Computed values

When the (11-20) surface of TeO3 (space group R-3c) (10.1 Å film) is calculated with GGA-PBE, the IP is 8.63 eV.
We ran GGA-PBE on tetragonal barium titanate and found that its lattice parameter a is 3.991 Å, its density is 5.813 g/cm3, its avg. NN distance r_NN is 2.092 Å and its mean separation ⟨d⟩ between barium and its 12 closest neighbors is 2.871 Å. As measured, it has a = 3.992, c = 4.038 Å (tetragonal perovskite, 300 K, high-resolution XRD) and a density of 6.02 g/cm³ (300 K).
We ran revPBE on a neutral S-on-Mo antisite in MoVS2Se2 (space group P-6m2) (24-atom cell) and found that its DOS within ~0.4 eV of E_F is 0.346 states/eV per atom, its spin polarization near the Fermi level is -7.87 %, its total magnetization of the cell is 3.784 Bohr magnetons and its maximum spin magnetic moment on a single atom is 0.981 Bohr magnetons.
When orthorhombic InGaAl₄As₆ (space group #21) is calculated with PBEsol+D3(BJ), the reciprocal of the direction-averaged inverse hole effective mass is 0.197 mₑ and the enthalpy of mixing ΔH_mix from the I4̄m2 end members GaAl₂As₃ and InAl₂As₃ is 0.181 meV per atom.
We ran r²SCAN on InGa3AlP2As3 (space group Cm) and found that its density is 4.650 g/cm3, its avg. NN distance r_NN is 2.413 Å, its lattice parameter a is 20.80 Å, its b is 4.010 Å, its c-axis length is 5.675 Å and its β (conventional cell) is 105.8 deg.
When a neutral S-on-Mo antisite (next to 6 S) in trigonal ordered MoS₁.₅Se₀.₅ (space group #156) (24-atom supercell, referenced to the pure elements) is calculated with vdW-DF-C09 (remark: doubtful: it includes the strain energy of another functional's geometry), the ΔE_f is 6.14 eV.
When rutile vanadium dioxide(100) surface (11.3 Å thin film) is calculated with GGA-PBEsol, the avg. NN distance r_NN is 1.846 Å, the extent of the slab's atomic coordinates along the surface normal is 11.06 Å and the minimum interatomic distance is 1.742 Å.
When the neutral vanadium vacancy in trigonal TiVS₄ (space group #164) ((0001)-oriented, in-plane biaxial strain of -2.4%, supercell size 24 atoms) is calculated with DFT-LDA, the DOS within ~0.4 eV of E_F is 0.435 states/eV per atom.